{"compound": "Zn3Se2Te", "space_group": "F222, No. 22", "method": "hybrid DFT (HSE06)", "theoretical band gap Eg [eV]": 2.12}
{"compound": "Pd-Pt-Ni compound PdPt2Ni5", "space_group": "Cmmm, No. 65", "method": "DFT (PBEsol)", "theoretical band gap Eg [eV]": 0.00}
{"compound": "Ta-W compound Ta4W3", "space_group": "Cm, No. 8", "system": "(0 1 0) surface plane, 8.0 Å thick", "method": "HSEsol", "theoretical band gap Eg [eV]": 0.00}
{"compound": "(10-10) beta-beryllium nitride surface", "system": "4.9 Å thick", "method": "DFT (PBEsol)", "theoretical band gap Eg [eV]": 2.86, "experimental value": "Be3N2 (Ia-3): band gap 3.8 eV (film, ellipsometry)"}
{"compound": "SiN2", "space_group": "Pa-3", "system": "(110) surface, 4.7 Å film", "method": "hybrid DFT (HSE06)", "theoretical band gap Eg [eV]": 1.03}
{"compound": "ytterbium oxysulfide (Yb2O2S)", "space_group": "P-3m1, No. 164", "method": "hybrid DFT (HSE06)", "remark": "doubtful: two programs disagree under PBEsol; 4f levels left out", "theoretical band gap Eg [eV]": 4.17}
{"compound": "ZrNb2N", "space_group": "P4/nmm", "system": "(100) surface, 4.9 Å film", "method": "DFT (PBEsol)", "theoretical band gap Eg [eV]": 0.00}
{"compound": "(1 0 0) LaBaNO surface", "space_group": "Pca2_1, No. 29", "system": "7.4 Å thick", "method": "DFT (r2SCAN)", "theoretical band gap Eg [eV]": 0.99}
{"compound": "GeSiC", "space_group": "I41md", "system": "(110) surface, 3.6 Å film", "method": "DFT (PBEsol)", "remark": "doubtful: so small a gap may close between the k-points", "theoretical band gap Eg [eV]": 0.07}
{"compound": "barium tantalum nitride Ba3TaN3", "space_group": "Cmcm, No. 63", "method": "hybrid DFT (HSE06)", "theoretical band gap Eg [eV]": 1.08}
{"compound": "(11-20) ordered AlP0.5As0.5 surface", "space_group": "R-3m, No. 166", "system": "9.0 Å thick", "method": "DFT (LDA)", "theoretical band gap Eg [eV]": 0.00}
{"compound": "K2CdGeO4", "space_group": "I-4", "system": "(100) surface, 11.8 Å film", "method": "DFT (r2SCAN)", "theoretical band gap Eg [eV]": 2.62}
{"compound": "Ru-Ni-Cu compound Ru2Ni2Cu", "space_group": "P-3m1, No. 164", "method": "PBEsol+DMFT", "theoretical band gap Eg [eV]": 0.00}
{"compound": "LaAsP", "space_group": "P2_1/c, No. 14", "method": "HSEsol+SOC", "theoretical band gap Eg [eV]": 0.27}
{"compound": "Mn-Fe-Co-Ni compound MnFe2Co8Ni", "space_group": "Cmm2, No. 35", "system": "(0 1 0) surface plane, 10.5 Å thick", "method": "HSE12", "theoretical band gap Eg [eV]": 0.00}
{"compound": "(1 0 0) ZnLi2SiS4 surface", "space_group": "I-4, No. 82", "system": "13.8 Å thick", "method": "DFT (r2SCAN)", "theoretical band gap Eg [eV]": 3.36, "experimental value": "bulk ZnLi2SiS4 (orthorhombic): band gap 3.9 eV"}
{"compound": "Hf2CN", "space_group": "P4/nmm", "method": "hybrid DFT (HSE06)", "theoretical band gap Eg [eV]": 0.00}
{"compound": "CoCu4Al5", "space_group": "C2/m", "method": "HISS", "theoretical band gap Eg [eV]": 0.00}
{"compound": "indium selenide In8Se", "space_group": "I4/mmm, No. 139", "method": "hybrid DFT (HSE06)", "theoretical band gap Eg [eV]": 0.00}
{"compound": "(11-20) Al3InP2Sb2 surface", "space_group": "R3m, No. 160", "system": "10.5 Å thick", "method": "PBEsol+D3", "theoretical band gap Eg [eV]": 0.69}
{"compound": "(11-20) AuCa2O2Br surface", "space_group": "R-3m, No. 166", "system": "5.7 Å thick", "method": "WC", "theoretical band gap Eg [eV]": 2.43}
{"compound": "Fe-Pd-Cu compound FePd2Cu", "space_group": "I4/mmm, No. 139", "system": "(1 0 0) surface plane, 9.7 Å thick", "method": "hybrid DFT (HSE06)", "theoretical band gap Eg [eV]": 0.00}
{"compound": "LaAg2Al2", "space_group": "I4/mmm", "system": "(100) surface, 4.5 Å film", "method": "hybrid DFT (HSE06)", "theoretical band gap Eg [eV]": 0.00}
{"compound": "InAlPSb", "space_group": "Cc", "system": "(010) surface, 4.2 Å film", "method": "GW (G₀W₀@r²SCAN)", "theoretical band gap Eg [eV]": 3.10}